Formula & Space group & System & experiment & Functional & Remark & Result \\
\hline
Ir$_{4}$CoMn$_{3}$ & P6$_{3}$/mmc, #194 & - & - & DFT (r2SCAN) & - & density 15.11 g/cm³; energy above competing phases 99 meV/atom; cohesive energy 5.62 eV/atom; states at Fermi level 0.65 per eV per atom \\
AlVO3 & R3c & - & - & classical Monte Carlo in a field (on HSE06's couplings and r2SCAN+U's moments) & - & peak entropy change in 5 T per volume 66 mJ/(cm³ K); peak entropy change in 5 T 14.6 J/(kg K) \\
Fr$_{8}$Te$_{3}$ & Pm$\bar{3}$m, #221 & - & - & hybrid DFT (HSE06) & - & calculated least direct gap 0.55 eV \\
Mn2IrAl & Pm & - & - & DFT (r2SCAN) & the magnetic order is undecided & largest atomic moment 3.62 μB; magnetisation 0.00 T; size of the spin polarisation at Fermi level 0.00 %; lead of parallel spins over the best other order -173 meV per magnetic atom \\
monoclinic La$_2$Y$_2$MnFe$_3$O$_{12}$ & P2$_1$/c & - & - & DFT (r2SCAN) & - & bulk modulus 174 GPa \\
SnInV$_{4}$Nb$_{2}$ & Pmmn, #59 & - & - & PBEsol+DMFT at 600 K with a fixed double counting, paramagnetic & - & paramagnet's gap by DMFT 0.0 eV; mass enhancement by DMFT 1.52; electronic heat capacity coefficient γ by DMFT, per formula unit 35.4 mJ/(mol K²); largest instantaneous local moment along one axis by DMFT 2.02 μB; paramagnet's largest lasting local moment along one axis by DMFT 0.53 μB \\
HfY$_{2}$CaSe$_{6}$ & C2/m, #12 & - & - & DFT (r2SCAN) & - & density 5.02 g/cm³; energy above competing phases 27 meV/atom; cohesive energy 5.19 eV/atom \\
V$_{2}$Ti$_{6}$LaSr$_{7}$N$_{16}$ & P4mm, #99 & - & - & DFT (r2SCAN) & - & calculated band gap 0.00 eV \\
Zn$_{2}$AgF$_{6}$ & P2$_{1}$/c, #14 & - & - & DFT (r2SCAN) & - & magnetic moment 0.00 μB/atom \\
MnInO$_{5}$As & C2/c, #15 & - & - & DFT (r2SCAN) & - & shear modulus 51 GPa; Young's modulus 136 GPa \\
PtHf$_{3}$C$_{2}$ & P6$_{3}$/mmc, #194 & (10$\bar{1}$1) face & - & DFT (r2SCAN) & - & surface energy 2.11 J/m2 \\
Ga$_{2}$Pt & Pnma, #62 & - & - & DFT (r2SCAN) & - & density 11.60 g/cm³; energy above competing phases 111 meV/atom; cohesive energy 4.31 eV/atom; states at Fermi level 0.32 per eV per atom \\
Cr$_{8}$InCd$_{3}$AsSe$_{3}$S$_{12}$ & P1, #1 & - & - & DFT (r2SCAN) & - & density 4.60 g/cm³; energy above competing phases 24 meV/atom; cohesive energy 3.75 eV/atom \\
Ta$_{10}$Cu$_{9}$F$_{60}$ & P$\bar{1}$, #2 & - & - & r2SCAN+U & - & volume 14.2 Å³/atom \\
MoInO$_{3}$ & Pc, #7 & - & - & DFT (r2SCAN) & - & formation energy -1.85 eV/atom \\
TcSc$_{2}$O$_{5}$ & C2/c, #15 & - & - & DFT (r2SCAN) & - & density 4.72 g/cm³; cohesive energy 6.57 eV/atom \\
Hf$_{6}$Ge & I4/mcm, #140 & - & - & DFT (r2SCAN) & - & density 12.67 g/cm³; energy above competing phases 112 meV/atom; cohesive energy 6.20 eV/atom; states at Fermi level 0.80 per eV per atom \\
L11 PtCu & R-3m & - & - & DFT (r2SCAN) & - & formation energy -0.18 eV/atom \\
NbAgO$_{3}$ & Fd$\bar{3}$m, #227 & - & NbAgO3 (Pbcm): volume 12.15 Å³/atom (292 K, diffraction) & DFT (r2SCAN) & - & volume 14.1 Å³/atom \\
FeReSi & Ama2, #40 & - & - & DFT (r2SCAN) & not an altermagnet & spin polarisation of a current along its best direction 0.00 %; largest altermagnetic splitting 0.00 eV; mean altermagnetic splitting 0.000 eV \\
Sn$_{2}$PO$_{4}$Cl & Cmcm, #63 & - & Sn2PO4Cl (Ama2): volume 17.37 Å³/atom (diffraction) & r2SCAN+rVV10 & - & volume 17.4 Å³/atom \\
NiNbAs & Pnma, #62 & - & - & DFT (PBEsol) & - & formation energy -0.61 eV/atom \\
Mn$_{4}$N$_{3}$ & I4/mmm, #139 & (1 0 0) face & - & DFT (r2SCAN) & - & work function 3.51 eV \\
Ga$_{2}$ZnAs$_{2}$ & R3m, #160 & - & - & r2SCAN+rVV10 & - & formation energy -0.26 eV/atom \\